Task: estimate the HSE06 hybrid DFT result for Ti2RuSi2 in Immm (-0.8% biaxial strain in the (001) plane).
Answer: density of states within about 0.2 eV of the Fermi energy 0.471 states/eV per atom, E_strained − E_unstrained 2.617 meV per atom and direction-averaged in-plane stress σ_ip (positive for tension) -3.894 GPa

Q: What does optB88-vdW give for NaPd2 in Fd-3m?
A: The density of states within about 0.2 eV of the Fermi energy is 0.525 states/eV per atom.

Task: estimate the DFT-LDA result for CuHfNi2 in P4/mmm.
Answer: density of states within about 0.2 eV of the Fermi energy 0.321 states/eV per atom and Fermi velocity averaged over the Fermi surface 5.372 10⁵ m/s

Q: What does r2SCAN meta-GGA give for Al2In3Zr3 in P-62m (cell parameters taken from Ti3In3Al2)?
A: The density of states within about 0.2 eV of the Fermi energy is 0.575 states/eV per atom.

Q: What does HSEsol give for BaCa4Cd in P4/mmm ((001) plane strained biaxially by -1.5%)?
A: The density of states within about 0.2 eV of the Fermi energy is 0.990 states/eV per atom.

Task: estimate the r²SCAN+D3(BJ) result for 1T-palladium diselenide.
Answer: density of states within about 0.2 eV of the Fermi energy 0.382 states/eV per atom and Fermi velocity averaged over the Fermi surface 5.567 10⁵ m/s

Task: estimate the DFT-LDA result for L12 Rh3Ta (uniaxial strain ∥ [001]: +2.4%).
Answer: density of states within about 0.2 eV of the Fermi energy 0.531 states/eV per atom, Fermi velocity averaged over the Fermi surface 5.349 10⁵ m/s, E_strained − E_unstrained 8.741 meV per atom and uniaxial stress (tension positive) 8.363 GPa

Q: What does SCAN give for AuSr2Zn in Amm2?
A: The density of states within about 0.2 eV of the Fermi energy is 0.627 states/eV per atom and the Fermi velocity averaged over the Fermi surface is 4.306 10⁵ m/s.

Task: estimate the DFT (PBEsol) result for GeTiZr in Ima2.
Answer: density of states within about 0.2 eV of the Fermi energy 0.553 states/eV per atom, Hill-averaged shear modulus G_H 89.05 GPa, isotropic Young's modulus in the Voigt–Reuss–Hill (VRH) scheme 218.0 GPa, Drude plasma energy ħω_p averaged over directions 3.222 eV, product of resistivity and electron mean free path, averaged over directions 18.22 10⁻¹⁶ Ω m² and Voigt-Reuss-Hill Poisson ratio ν_VRH 0.224

Task: estimate the HSE06 hybrid DFT result for AuY4Zn in P4/mmm.
Answer: density of states within about 0.2 eV of the Fermi energy 0.789 states/eV per atom

Task: estimate the TM result for RhCuAl2 in P63mc.
Answer: density of states within about 0.2 eV of the Fermi energy 0.386 states/eV per atom

Q: What does r2SCAN meta-GGA give for C4SiTi2W in P3m1?
A: The density of states within about 0.2 eV of the Fermi energy is 0.303 states/eV per atom.

Task: estimate the r²SCAN+SOC result for LaScIn4 in P6/mmm (remark: doubtful).
Answer: density of states within about 0.2 eV of the Fermi energy 0.419 states/eV per atom

Q: What does HISS+SOC give for CoPtSi4 in P4/mmm (under 9 GPa)?
A: The density of states within about 0.2 eV of the Fermi energy is 0.183 states/eV per atom.

Measurements on FePt3 (Pm-3m) find an ordered moment of 3.3 μB (for Fe, neutron diffraction).
Task: estimate the HSE06 hybrid DFT result for L12 FePt3 in Pm-3m (remark: not the ground state).
Answer: density of states within about 0.2 eV of the Fermi energy 0.335 states/eV per atom, electron spin polarization in an energy window around E_F -22.17 % and largest on-site spin moment 3.851 μ_B

Task: estimate the DFT-LDA result for Ge5Sn in I-4m2.
Answer: density of states within about 0.2 eV of the Fermi energy 0.059 states/eV per atom